| compound | symmetry | system | expt. | method | remark | formation enthalpy [eV/atom] |
|---|---|---|---|---|---|---|
| NbCu | P6̄m2 | - | - | PET-OMat-S (machine-learned potential) | - | 0.2 |
| ordered W₀.₂₅Mo₀.₇₅Se₁.₂₅Te₀.₇₅ | P3m1 | - | - | AM05 | doubtful: it includes the strain energy of another functional's geometry | -0.5 |
| Ga₂Al₃N₄As | R3m | - | - | DFT-PBE | - | -0.8 |
| W4S5Se3 | Pm | Pm order with 55% unlike pairs | - | PBE+D3(BJ) | - | -0.8 |
| ordered Ba₀.₅Sr₀.₅TiO₃ | P4/mmm | - | - | DFT-PBEsol | - | -3.3 |
| NbVN₂ | Pmm2 | - | - | DFT-PBEsol | - | -1.3 |
| LiCuInGaO4 | P3m1 | - | - | DFT-PBEsol | doubtful: it includes the strain energy of another functional's geometry | -1.5 |
| CdCu₂O₃ | I4̄m2 | - | - | DFT-PBEsol | doubtful: it includes the strain energy of another functional's geometry | -0.6 |
| LaZrNO₂ | Pmma | - | - | SevenNet-l3i5 (machine-learned potential) | - | -2.6 |
| InAlO₃ | R3c | - | - | DFT-PBE | - | -2.2 |
| ordered Hf₀.₅Ti₀.₅O₂ | P4̄m2 | - | HfTiO4 (orthorhombic alpha-PbO2 type, disordered, Pbcn): formation enthalpy = -2034 kJ/mol, or -3.513 eV/atom (powder, 298 K, oxide-melt solution calorimetry with tabulated oxide enthalpies) | SevenNet-l3i5 (machine-learned potential) | - | -3.2 |
| Pt₃CoNi₈ | Pmmm | - | - | DFT-r2SCAN | doubtful: it includes the strain energy of another functional's geometry | -0.1 |